First-principles data

formula & space group & case & method & remark & volume [Å³ per atom] & observed \\
\hline
Co2AlSi2 & P-3m1 & - & AM05 & - & 12 & - \\
Cu$_{2}$Sc$_{2}$STe$_{3}$ & C2, #5 & - & GGA-PBEsol & - & 22 & - \\
Zr3FeO & Pm-3m & - & SCAN+rVV10 & not the ground state & 17 & - \\
Fe$_{4}$AlGa$_{3}$Ge$_{4}$ & I4mm, #107 & - & SevenNet-l3i5 (machine-learned potential) & - & 15 & - \\
L12 TaIr3 & Pm-3m & at 6 GPa & DFT-LDA & - & 14 & TaIr3 (Pm-3m) at ambient pressure: volume = 14.70 Å³/atom (diffraction) \\
Y$_{6}$Al$_{2}$N & Fm$\bar{3}$m, #225 & - & PET-OMAD-S (machine-learned potential) & - & 24 & - \\
Sr$_{2}$OI$_{2}$ & Ibam, #72 & -1% (100) biaxial strain & SCAN+rVV10 & - & 31 & unstrained Sr2OI2 (Ibam): volume = 31.09 Å³/atom (173 K, diffraction) \\
MgScS$_{2}$ & R$\bar{3}$m, #166 & - & HISS & - & 17 & - \\
KGaC2O6 & R-3 & - & vdW-DF2 & - & 13 & - \\
gamma-H$_{4}$NBr & - & uniaxially strained by -0.75% along [100] & r2SCAN+D3(BJ) & - & 11 & unstrained H4NBr (P4/nmm): volume = 11.70 Å³/atom (diffraction) \\
BaGeAs$_{2}$O$_{8}$ & C2/m, #12 & - & GGA-PBEsol & - & 14 & - \\
Sc$_{2}$SbBi & P6$_{3}$/mmc, #194 & at a pressure of 1.5 GPa & vdW-DF-cx & - & 26 & - \\
ZrMo2O8 & P-3m1 & - & rVV10 & doubtful: it relaxed to a cell whose proportions differ from the given one's by over 8% & 16 & ZrMo2O8 (C2/c): volume = 13.00 Å³/atom (diffraction) \\
Y$_{2}$PtZn & Amm2, #38 & - & HSE & - & 23 & - \\
MoOBr$_{4}$ & P1, #1 & - & r2SCAN+rVV10 & - & 26 & - \\
Zr4CN3 & P-3m1 & - & PET-OMat-S (machine-learned potential) & - & 12 & - \\
BaSr$_{3}$O$_{4}$ & Pm$\bar{3}$m, #221 & at a pressure of 2 GPa & r²SCAN & - & 18 & - \\
monocalcium aluminate (CaAl$_{2}$O$_{4}$) & Fd$\bar{3}$m, #227 & - & r2SCAN+D3(BJ) & - & 11 & CaAl2O4 (P21/c): volume = 12.76 Å³/atom (diffraction) \\
Pb$_{3}$GeO$_{8}$ & R$\bar{3}$, #148 & - & rev-vdW-DF2 & - & 12 & - \\
Mo4AlGeC2 & P-6m2 & - & DFT-LDA & - & 13 & - \\
SrGeTa2O8 & C2/m & - & r²SCAN & - & 15 & - \\
Cd$_{5}$Se$_{2}$Te$_{3}$ & R3m, #160 & - & GGA-PBEsol & - & 32 & - \\
AgZn$_{3}$InS$_{5}$ & P1, #1 & at a pressure of 4 GPa & r²SCAN & - & 20 & - \\
ScZrGa & P4/nmm, #129 & - & r²SCAN & - & 21 & - \\